Computed values

1. VO2 in Fd-3m: hybrid DFT (HSE06) average volume per atom 22.4 A^3/atom; vs experiment: VO2 (P21/c): volume 9.79 Å³/atom (diffraction)
2. CsSrI3 in Pnma: diffusion Monte Carlo on cohesion (with LDA's fixed nodes) diffusion Monte Carlo cohesive energy 3.23 eV per atom
3. Y2Fe3CoSi4 in P4/nmm: DFT (r2SCAN) average volume per atom 15.3 A^3/atom
4. K2SrTc2O5F2 in P2_1/m, (1 0 0) face: DFT (r2SCAN) E_vac − E_VBM 2.94 eV